Calculated properties

When GaP (F-43m) is measured, the volume is 20.24 Å³/atom (diffraction). With PBE+D3, we obtain for GaP in R-3m, No. 166 an atomic volume of 21.0 A^3/atom.
Experimentally, Ag2S (P21/c) has a volume of 18.90 Å³/atom (diffraction). With PBEsol, we obtain for Ag2S in Cmcm, No. 63 (initial space group P21/c) (remark: doubtful: it relaxed to a cell whose proportions differ from the given one's by over 8%) an atomic volume of 19.4 A^3/atom.
With LDA, we obtain for PtHfSe4 in P-3m1, No. 164 an atomic volume of 21.7 A^3/atom.
Calculations on NbNa3O8 in I-42m, No. 121 with SevenNet-0 (machine-learned potential) yield an atomic volume of 13.5 A^3/atom.
Calculations on Al3Ga2P5 in C2, No. 5 with LDA yield an atomic volume of 19.9 A^3/atom.
With MEAM (force field), we obtain for Fe2Mn in Cmmm, No. 65 an atomic volume of 11.9 A^3/atom.
Calculations on cementite-type Co3C with PBEsol yield an atomic volume of 8.7 A^3/atom.
With LAK, we obtain for SiSn in R3m an atomic volume of 28.4 A^3/atom.
Calculations on VBi2MnO6 in C2/c, No. 15 with PBE+U yield an atomic volume of 13.0 A^3/atom.
Experiment gives Ti2Ni (Fd-3m) a volume of 14.94 Å³/atom (diffraction). Calculations on Ti2Ni in Fm-3m, No. 225 with TPSS yield an atomic volume of 16.2 A^3/atom.
In experiments on CaF2 (Fm-3m) at ambient pressure, the volume is 13.59 Å³/atom (diffraction). With PBEsol, we obtain for fluorite CaF2 (at 2.5 GPa) an atomic volume of 13.0 A^3/atom.
With PBE+D3(BJ), we obtain for Cd2BaP2 in P-3m1, No. 164 (-0.8% equibiaxial strain in (0001)) an atomic volume of 25.2 A^3/atom.